When Sc₈ZrC₆ (R3̄, No. 148) (at p = 1.5 GPa) is calculated with DFT-HSE06, the computed band-gap energy is 0.00 eV. When Ba₂BiTaO₆ (R3̄, No. 148) (uniaxial strain ∥ [112̄0]: -0.8%) is calculated with HSE06@PBE (remark: doubtful: the cells may differ in a second way, such as a distortion that only some of them made, so their differences needn't come from the stated change), the computed band-gap energy is 3.55 eV. Experimentally, Ba2BiTaO6 (R-3) has a band gap of 3.2 eV (film, 40 nm, optical absorption). We ran TM on Ti3IrNi3Si5 (R3m) and found that its computed band-gap energy is 0.00 eV. We ran DFT-HSE06 on wurtzite ZnTe (P6₃mc, No. 186) ((112̄0) biaxial strain, ε = -3%) and found that its computed band-gap energy is 2.12 eV. Experimentally, ZnTe (P63mc) has a band gap of 2.3 eV (nanostructure, micro-photoluminescence of single nanowires at room temperature). When TlYbF3 (Pm-3m) is calculated with DFT-HSE06 (remark: doubtful: two programs disagree under PBEsol; 4f levels left out), the computed band-gap energy is 5.70 eV. We ran DFT-r2SCAN on Rb₃AlF₆ (I4/m, No. 87) and found that its computed band-gap energy is 7.25 eV. We ran GW (G₀W₀@r2SCAN) on PbHg₂STe₂ (Imm2, No. 44) (fixed PbCd₂STe₂ cell) and found that its computed band-gap energy is 1.13 eV. When Sc4PdAg3 (P4/mmm) is calculated with PBEsol+DMFT, the computed band-gap energy is 0.00 eV. When Ni₈AgAu₃ (P6̄m2, No. 187) is calculated with HLE17, the computed band-gap energy is 0.00 eV. We ran DFT-r2SCAN on In₇GaAs₄Bi₄ (Pm, No. 6) (fixed In₇GaAs₄Sb₄ cell) and found that its computed band-gap energy is 0.00 eV. When Rb₂AgNbO₄ (I4̄2m, No. 121) (fixed Rb₂KNbO₄ cell) is calculated with DFT-HSE06, the computed band-gap energy is 3.25 eV. We ran DFT-HSE06 on Zn₄Te₂SSe (Cm, No. 8) and found that its computed band-gap energy is 1.92 eV. We ran TPSS on FeB (Cmcm, No. 63) (+1.5% [010] uniaxial strain, lateral dimensions fixed) and found that its computed band-gap energy is 0.00 eV. Measurements on unstrained FeB (Pnma) find a band gap of 0 eV (a metal, no gap). We ran HSE06+D3 on Al₂SeSCl₂ (Pm, No. 6) (uniaxial strain ∥ [010]: +1.2%) and found that its computed band-gap energy is 4.64 eV. When FeSi₂C₆P₆ (P3̄1m, No. 162) is calculated with r2SCAN0, the computed band-gap energy is 1.42 eV. We ran HSE06+D3(BJ) on 6R-TaSe₂ (+1% [112̄0] uniaxial strain, lateral dimensions fixed) and found that its computed band-gap energy is 0.00 eV. Experimentally, unstrained TaSe2 (2H, P63/mmc) has a band gap of 0 eV (a metal, no gap).